Simulation summary

- GeSe2, 2D form, +3.2% biaxial strain in its plane: PBEsol energy relative to the unstrained structure 20.68 meV/atom, mean in-plane stress (σxx + σyy)/2 (negative in compression) 2.665 N/m
- rutile ZnF2 (P42/mnm): SevenNet-0 (machine-learned potential) mean atomic volume 12.2 Å3/atom [measured: volume = 11.56 Å³/atom (diffraction)]
- ordered Sn0.25Si0.25Ge0.5 (P3m1): PBE DOS within ~0.2 eV of EF 0.047 states/eV per atom
- Ta2MoCN2 (Amm2): PET-OMat-S (machine-learned potential) lowest optical-branch frequency at the BZ center (negative for an imaginary mode) 166.1 1/cm
- LaNbO4 (P-4m2): PBEsol hole effective mass (harmonic mean over directions) 8.345 m0
- ordered Si0.5Sn0.5 (P3m1): optB88-vdW DOS within ~0.2 eV of EF 0.165 states/eV per atom
- CaMgV2P4 (P4/mmm): WC net spin moment 0.23 Bohr magnetons per atom
- BiSbSeTe2, 2D form, +1% biaxial strain in its plane: PBE (remark: doubtful) electron affinity χ 4.46 eV
- NaFe3Si2 (Imma): PBE mean atomic volume 14.1 Å3/atom
- α-Ti (P63/mmc): PBE DOS within ~0.2 eV of EF 1.092 states/eV per atom, mean Fermi velocity ⟨vF⟩ 2.714 10⁵ m/s, Hill shear modulus 45.71 GPa, Young's modulus (Voigt–Reuss–Hill average) 120.7 GPa, C11 172.1 GPa, C12 85.22 GPa [measured: shear modulus = 44.8 GPa (polycrystal, annealed), Young's modulus = 110 GPa (hcp), C11 = 162 GPa (hexagonal, single crystal, 298 K), C12 = 92 GPa (hcp)]
- MoGa (P4/mmm), at 3 GPa: PW91 DOS within ~0.2 eV of EF 0.903 states/eV per atom, mean Fermi velocity ⟨vF⟩ 5.588 10⁵ m/s
- PdNiTe4 (P2/m), +3% biaxial strain in the (001) plane, other dimensions held: PBE+D3(BJ) DOS within ~0.2 eV of EF 0.497 states/eV per atom, energy relative to the unstrained structure 17.86 meV/atom, direction-averaged in-plane stress σip (positive for tension) 3.825 GPa
- δ3-MoN, +2% uniaxial strain along [0001]: PW91 DOS within ~0.4 eV of EF 0.434 states/eV per atom
- W3ZrSe8 (Pmm2), -1% uniaxial strain along [001]: PBE+D3(BJ) theoretical band gap Eg 0.00 eV
- NaAuTe (P63/mmc): PBE mean atomic volume 28.4 Å3/atom [measured: volume = 25.54 Å³/atom (diffraction)]
- SnO (Cmc21), at 4 GPa: LDA (remark: doubtful) conduction-band effective mass 0.20 m0
- anatase-type ZrO2 (I41/amd): PET-OMat-S (machine-learned potential) Hill shear modulus 43.47 GPa, Young's modulus (Voigt–Reuss–Hill average) 120.3 GPa, total energy with respect to the rutile-type structure -36.09 meV/atom, ν (Hill average) 0.384, polycrystalline longitudinal sound velocity 7.018 km/s, polycrystalline transverse sound velocity 3.050 km/s [measured: ZrO2 (monoclinic, P21/c): shear modulus = 96.3 GPa (polycrystal, 298 K); ZrO2 (phase not stated): Young's modulus = 210 GPa (approximate), Poisson's ratio = 0.31 (298 K), longitudinal speed of sound = 7020 m/s (ceramic, sample density 5.70 g/cm3), transverse speed of sound = 3660 m/s (ceramic, sample density 5.70 g/cm3)]
- Co2Cu3 (R-3m): PBEsol DOS within ~0.2 eV of EF 0.552 states/eV per atom, DOS spin polarization near EF -42.08 %, maximum spin magnetic moment on a single atom 1.572 Bohr magnetons
- NbTe2, sheet, +2.4% biaxial strain in its plane: PBE DOS within ~0.2 eV of EF 1.034 states/eV per atom, energy relative to the unstrained structure 11.56 meV/atom, mean in-plane stress (σxx + σyy)/2 (negative in compression) 1.896 N/m
- FeGa2Te4 (P-42m), +2% biaxial strain in the (001) plane, other dimensions held: PBE net spin moment 0.00 Bohr magnetons per atom
- B2NP (R3m), -0.75% biaxial strain in the (0001) plane: GFN1-xTB (tight binding) mean atomic volume 8.9 Å3/atom
- PbTiO2S (Amm2), at 8 GPa: PBE longest Ti bond length in the first coordination shell 1.800 Å, change in cell volume -8.319 %
- ZnO (F-43m), -1.5% uniaxial strain along [111]: PBEsol unit-cell parameter a 4.550 Å, density 5.739 g/cm3, mean nearest-neighbour distance 1.969 Å, distance from zinc to the closest atom in its first coordination shell 1.969 Å, longest Zn bond length in the first coordination shell 1.971 Å, avg. transverse strain εT 0.465 % [measured: unstrained ZnO (zinc blende, F-43m): a = 4.463 Å; unstrained ZnO (zincite, P63mc): density = 5.7 g/cm³]
- Pb4SSe2Te (Pmm2), -3% biaxial strain in the (001) plane: HSEsol theoretical minimum direct band gap 0.940 eV
- AlP (R-3m): PET-OMat-S+D3(BJ) (machine-learned potential) Hill shear modulus 42.14 GPa, Young's modulus (Voigt–Reuss–Hill average) 107.2 GPa, C11 139.7 GPa, C12 52.52 GPa, C13 38.01 GPa, C33 168.0 GPa
- rhombohedral BiAlO3, at 5 GPa: HSE06 theoretical minimum direct band gap 4.003 eV
- LiMgPt4 (P-6): MACE-MPA-0 (machine-learned potential) (remark: without LO-TO splitting) highest optical phonon frequency at Γ 350 1/cm
- Hf2Ti5N7 (C2/m), C2/m order with 43% unlike pairs: PBEsol mean atomic volume 10.0 Å3/atom
- PbZnS2 (P3m1): r2SCAN+rVV10 conduction-band effective mass 0.44 m0
- PbSi3C4 (P-43m): GFN1-xTB (tight binding) hole effective mass (harmonic mean over directions) 1.267 m0, Hill shear modulus 111.0 GPa, Young's modulus (Voigt–Reuss–Hill average) 276.2 GPa, maximum phonon frequency at Γ (simulation cell) 688.2 1/cm, ΔE vs. Amm2 order -20.40 meV/atom
- RhO2 (P42/mnm), on the lattice of RuO2: PBEsol mean nearest-neighbour distance 1.941 Å, avg. NN distance at the Rh site (6 neighbors) 1.959 Å
- GaAl2N3 (Pm), +1% uniaxial strain along [010]: PET-MAD-S 1.6 (machine-learned potential) mean atomic volume 10.8 Å3/atom